At the HSE06 level, trigonal SrMg<sub>2</sub>N<sub>2</sub> [P-3m1, #164] shows a theoretical minimum direct energy gap of 2.95 eV, a density of 3.83 g/cm³ and a decomposition energy ΔE<sub>d</sub> (compound minus competing phases) of -22 meV atom⁻¹.

Measurements on NdZnAsO (P4/nmm) find an optical gap of 1.9 eV (roughly, at an unstated temperature, by optical measurement). At the r2SCAN level, rhombohedral NdZnAsO [R-3m, #166] (remark: 4f levels left out) shows a theoretical E<sub>gap</sub> of 1.1 eV.

According to r2SCAN, the cubic YRh<sub>2</sub>(311) surface [Fd-3m, #227] has a surface energy γ of 1.9 J/m².

At the HSE06 level, tetragonal CuHg<sub>2</sub>PCl<sub>2</sub> [I-42d, #122] shows a formation energy from the elements of -0.5 eV per atom.

At the r2SCAN level, Ru9Al7 [Pm-3m] shows a bulk modulus of 230 GPa.

At the r2SCAN+rVV10 level, orthorhombic Mg<sub>2</sub>HgS<sub>3</sub> [Cmc2<sub>1</sub>, #36] shows a shear modulus μ of 18 GPa and an E-modulus of 49 GPa.

At the r2SCAN level, hexagonal Ca<sub>2</sub>Ni<sub>7</sub>Rh<sub>3</sub> [P6/mmm, #191] shows a density of 7.58 g/cm³, a decomposition energy ΔE<sub>d</sub> (compound minus competing phases) of 117 meV atom⁻¹, a crystal binding energy relative to isolated atoms of 4.50 eV per atom and an electronic DOS g(E<sub>F</sub>) of 1.12 per eV per atom.

At the r2SCAN level, the orthorhombic HfWSi(112) surface [Pnma, #62] shows a work function of 4.3 eV.

According to r2SCAN+rVV10, monoclinic BaHg<sub>2</sub>S<sub>3</sub> [C2, #5] has a formation energy from the elements of -0.9 eV per atom.

At the G₀W₀@r2SCAN level, CrSn2O4(PO4)2 [P-1] shows a theoretical difference between the direct and fundamental G0W0 band gaps without excitonic effects of 0.00 eV.

At the HSE06, as a correction to r2SCAN level, the (10-1) surface of La2SiO5 [P21/c] shows a HSE06 ionisation potential (IP) of 6.92 eV and a HSE06 electron affinity of 0.68 eV.

At the r2SCAN+U level, Ti21W2O48 [Pmm2] shows a bulk modulus of 207 GPa.

According to HSE06, orthorhombic Zr<sub>2</sub>N<sub>2</sub>Te [Pnma, #62] has a theoretical minimum direct energy gap of 1.39 eV and a theoretical energy gap including spin-orbit interaction of 0.62 eV.

At the r2SCAN level, the (10-10) face of hexagonal Ta<sub>2</sub>O<sub>5</sub> (tantala) [P6/mmm, #191] shows a surface energy γ of 0.8 J/m².

At the r2SCAN+rVV10 level, monoclinic MnIn<sub>18</sub>Ga<sub>17</sub>As<sub>35</sub>Se [Pm, #6] shows a maximum magnetic moment on an individual atom of 4.17 Bohr magnetons, a volume magnetization μ<sub>0M</sub> of 0.00 T and an energy gain of the FM state over the most stable alternative spin configuration of -3 meV per magnetic atom.

At the r2SCAN+rVV10 level, rhombohedral Na<sub>2</sub>Sc<sub>5</sub>S<sub>6</sub> [R-3m, #166] shows a bulk modulus of 55 GPa.